Simulation summary

We ran DFT (r2SCAN) on CuAc₂P₂O (C2/m, No. 12) and found that its number of 6d electrons per actinium atom in filled states is 1.6, its DOS-weighted average of E − E_VBM over occupied Ac 6d states is -3.53 eV, its number of 5f electrons per actinium atom in filled states is 0.5, its DOS-weighted average of E − E_VBM over occupied Ac 5f states is -3.30 eV, its number of 3d electrons per copper atom in filled states is 9.7 and its DOS-weighted average of E − E_VBM over occupied Cu 3d states is -3.24 eV.
We ran DFT (r2SCAN) on AgY₅Se₄ (C2/m, No. 12) and found that its second-order elastic constant C11 is 112 GPa, its second-order elastic constant C12 is 67.2 GPa, its second-order elastic constant C13 is 43.6 GPa, its second-order elastic constant C22 is 130 GPa, its second-order elastic constant C23 is 34.5 GPa and its second-order elastic constant C33 is 134 GPa.
When FeN (F-43m) is calculated with DFT (r2SCAN), the average Bader volume of Fe is 9.4 Å³ and the average Bader volume of N is 12.5 Å³.
We ran DFT (r2SCAN) on Ga₂Co₂YB (P4/mmm, No. 123) and found that its ωp is 3.70 eV, its √⟨v_F²⟩ is 4.49 ×10⁵ m/s, its ρλ is 17.4 ×10⁻¹⁶ Ω m², its smallest principal plasma frequency is 2.97 eV, its largest principal plasma frequency is 4.01 eV and its electrical resistivity times electron mean free path (ρ·λ) for transport along the best axis is 15.2 ×10⁻¹⁶ Ω m².
We ran DFT (r2SCAN) on ZrMg₂Sc₃ (P4/mmm, No. 123) and found that its principal EFG component Vzz at the Mg site is -0.51 ×10²¹ V/m², its η of the EFG at Mg is 0.00, its Mg quadrupolar coupling magnitude is 2.44 MHz, its highest NQR transition frequency for Mg is 0.732 MHz, its principal EFG component Vzz at the Zr site is 3.37 ×10²¹ V/m² and its η of the EFG at Zr is 0.00.
We ran DFT (r2SCAN) on Au₄Hf (I4/m, No. 87) and found that its average Bader volume of Hf is 12.6 Å³ and its average Bader volume of Au is 19.1 Å³.
When SnAlPd₆ (P4/mmm, No. 123) is calculated with DFT (r2SCAN), the average Bader volume of Pd is 16.6 Å³, the average Bader volume of Al is 7.4 Å³ and the average Bader volume of Sn is 15.4 Å³.
When Co₆Ti₅Mg (Immm, No. 71) is calculated with DFT (r2SCAN), the total magnetic moment per atom is 0.33 μ_B/atom.
When Mg₄Ca₅Ba (P4/mmm, No. 123) is calculated with DFT (r2SCAN), the mean atoms-in-molecules (AIM) charge on Ba is 0.49 e, the mean atoms-in-molecules (AIM) charge on Ca is 0.98 e and the mean atoms-in-molecules (AIM) charge on Mg is -1.35 e.
When C14H16N6O4 (P21) is calculated with r2SCAN+rVV10, the ΔHf is -0.09 eV atom⁻¹.
When ZrO₂ (P4/n, No. 85) is calculated with DFT (r2SCAN), the cell volume per atom is 10.9 A^3/atom. When ZrO2 (P21/c) is measured, the volume is 11.73 Å³/atom (298 K, diffraction).
We ran r2SCAN+rVV10 on C₄H₃BrO₄ (P1̄, No. 2) and found that its average Bader volume of C is 7.5 Å³, its average Bader volume of H is 2.9 Å³, its average Bader volume of O is 16.1 Å³ and its average Bader volume of Br is 33.0 Å³.
We ran r2SCAN+rVV10 on ScSbSe₃ (R3m, No. 160) and found that its calculated change in the smallest direct energy gap per unit volumetric strain is 3.14 eV and its bulk modulus is 35.6 GPa.
We ran DFT (r2SCAN) on AuCa₂LiN₂ (P4₂/mnm, No. 136) and found that its VB1–VB2 splitting is 0.00 eV.
When Ti2Fe2RuIrGa2 (P-4m2) is calculated with DFT (r2SCAN), the density is 10 g cm⁻³.
When InSiTe₃ (P3̄1m, No. 162) is calculated with r2SCAN+rVV10, the me* (DOS) is 0.96 m_0, the conduction-band effective DOS at 300 K is 2.3e+19 per cm³, the spacing of the two lowest CBs is 0.00 eV, the hole eff. mass is 0.45 m_0, the mh* (DOS) is 0.77 m_0 and the effective valence band density of states (300 K) is 1.7e+19 per cm³.
When Pt₄Ta₃ (I4/mmm, No. 139) is calculated with DFT (r2SCAN), the nearest-neighbour bond length d(Ta–Pt) is 2.70 Å and the first-neighbor distance r(Pt–Pt) is 2.74 Å.
When VCrMn (P4mm) is calculated with DFT (r2SCAN), the imaginary part of the dielectric constant due to interband transitions at 3 eV is 22 and the imaginary part of the dielectric constant due to interband transitions at 5 eV is 11.
When RhMoZr₆ (I4/mmm, No. 139) is calculated with DFT (r2SCAN), the reflectance at 450 nm is 56 %, the reflectance at 550 nm is 58 %, the reflectance at 633 nm is 57 % and the reflectance at 650 nm is 56 %.
When CdSe (P6₃mc, No. 186) is calculated with r2SCAN+rVV10, the second-order elastic constant C11 is 74.4 GPa, the second-order elastic constant C12 is 47.3 GPa, the second-order elastic constant C13 is 39.9 GPa, the second-order elastic constant C33 is 83.0 GPa and the second-order elastic constant C44 is 12.3 GPa.
When C₆H₁₄N₂O₁₀ (P1̄, No. 2) is calculated with r2SCAN+rVV10, the number of 2p electrons per carbon atom in filled states is 2.6, the DOS-weighted average of E − E_VBM over occupied C 2p states is -5.28 eV, the number of 1s electrons per hydrogen atom in filled states is 0.5, the DOS-weighted average of E − E_VBM over occupied H 1s states is -5.88 eV, the number of 2p electrons per oxygen atom in filled states is 4.6 and the DOS-weighted average of E − E_VBM over occupied O 2p states is -3.61 eV.
We ran DFT (r2SCAN) on Ni₆Ca₃Si₂ (Im3̄m, No. 229) and found that its average Bader volume of Ca is 13.2 Å³, its average Bader volume of Ni is 15.0 Å³ and its average Bader volume of Si is 17.6 Å³.
When NpLiK₂S₄ (P2/m, No. 10) is calculated with DFT (r2SCAN), the principal EFG component Vzz at the Li site is -0.047 ×10²¹ V/m², the η of the EFG at Li is 0.58, the Li quadrupolar coupling magnitude is 0.045 MHz and the highest NQR transition frequency for Li is 0.024 MHz.
We ran hybrid DFT (HSE06) on MgNiCm₂O₆ (R3̄, No. 148) and found that its magnitude of the largest Cm magnetic moment within an atomic sphere is 6.43 Bohr magnetons.
When C₇H₆ClN₅ (P2₁/c, No. 14) is calculated with r2SCAN+rVV10 shifted to the HSE06 gap, the static index of refraction (electronic only) is 1.78, the high-frequency dielectric constant ε∞ is 3.17, the n(589 nm) is 1.82, the long-wavelength birefringence is 0.269, the 589 nm birefringence is 0.294 and the Abbe number is 25.
When BaSb (P6̄m2, No. 187) is calculated with r2SCAN+rVV10, the first-neighbor distance r(Sb–Sb) is 2.99 Å and the nearest-neighbour bond length d(Ba–Sb) is 3.48 Å.
We ran hybrid DFT (HSE06) on Na₂PbO₆H₆ (R3̄, No. 148) and found that its calculated minimum direct band gap is 4.15 eV, its bandgap calculated with spin–orbit coupling (SOC) is 4.02 eV and its calculated minimum vertical band gap in the presence of SOC is 4.15 eV.
When Bi₂EuCa₂ (P3̄m1, No. 164) is calculated with r2SCAN+rVV10 shifted to the HSE06 gap, the calculated blueshift of the absorption onset from the bandgap is 0.03 eV, the threshold energy for direct absorption of 10 per micrometer is 2.91 eV, the direct optical absorption coefficient α at λ = 589 nm is 7.4 per μm and the ideal PCE at 0.5 μm absorber thickness (direct transitions only) is 32.0 %.
We ran DFT (r2SCAN) on BiSc3S6 (P21/m) and found that its modulus of rigidity is 35.7 GPa, its Young's modulus is 92.3 GPa, its Poisson's ratio is 0.29, its density is 4.24 g cm⁻³, its bulk modulus is 73.3 GPa and its elastic anisotropy index Aᵁ is 0.73.
When PdNiLa₂As₂ (P6̄m2, No. 187) is calculated with DFT (r2SCAN), the ΔHf is -1.26 eV atom⁻¹.
When OsFeRaO₆ (P312, No. 149) is calculated with r2SCAN+U, the energy above the convex hull is 14 meV atom⁻¹, the density is 6.82 g cm⁻³ and the formation energy with SOC is -1.800 eV atom⁻¹.
When Rb3Ac(AsO4)2 (P-3m1) is calculated with DFT (r2SCAN), the calculated minimum direct band gap is 4.44 eV and the bandgap calculated with spin–orbit coupling (SOC) is 4.40 eV.